L12 PtNi3 in Pm-3m
functional: r2SCAN
mean atomic volume: 11.9 Å3/atom

tetragonal CaMgPb2P4 in I-4, tetragonal, periodic 1/1 multilayer
functional: HSE06
mean atomic volume: 28.4 Å3/atom

orthorhombic Hf2Zr2C3S in Cmmm, orthorhombic, periodic 1/1 multilayer
functional: PBEsol
mean atomic volume: 13.6 Å3/atom

tetragonal SrCdSb2 in P4/nmm, tetragonal
functional: PET-OMAD-S (machine-learned potential)
mean atomic volume: 28.4 Å3/atom

monoclinic HfTiO in P2/m, monoclinic, periodic 1/1 multilayer
functional: SevenNet-0 (machine-learned potential)
mean atomic volume: 13.7 Å3/atom

Ba2PtCu in R3m
functional: r2SCAN+SOC
mean atomic volume: 36.9 Å3/atom

η-AuSn4 in Ccce, orthorhombic
functional: PET-MAD-S 1.6 (machine-learned potential)
mean atomic volume: 25.6 Å3/atom
measured: AuSn4 (Aea2): volume = 24.84 Å³/atom (diffraction)

orthorhombic Ta4ReWMnCr in Pmm2, orthorhombic, periodic 3/3 multilayer
functional: r2SCAN
mean atomic volume: 15.5 Å3/atom

Rh4Co2Al3Pt3 in Cmmm, 1 + 1 superlattice
functional: PBEsol
mean atomic volume: 13.4 Å3/atom

Ba2ZrTiO6 in P4mm, 2 + 2 superlattice
functional: r2SCAN
mean atomic volume: 13.9 Å3/atom

hexagonal Hf4AgHgN2 in P-6m2, hexagonal, periodic 1/1 multilayer
functional: HSE06
mean atomic volume: 16.4 Å3/atom

TiPtSi2 in Cmcm
functional: SevenNet-0 (machine-learned potential)
remark: doubtful: it relaxed to a cell whose proportions differ from the given one's by over 8%
mean atomic volume: 15.9 Å3/atom

hexagonal Hf6FeSe2 in P-62m, hexagonal
functional: rVV10
mean atomic volume: 19.3 Å3/atom

rhombohedral Sr3Pb3Sn2O2 in R-3m, rhombohedral, periodic 2/2 multilayer
functional: HISS
mean atomic volume: 26.3 Å3/atom

tetragonal ordered CoAlSi0.5Ge0.5 in P4mm, tetragonal, periodic 1/1 multilayer
functional: SOGGA11
remark: doubtful
mean atomic volume: 14.3 Å3/atom

tetragonal ordered Sn0.5Si0.5O2 in I-4m2, tetragonal
functional: PBEsol
mean atomic volume: 11.2 Å3/atom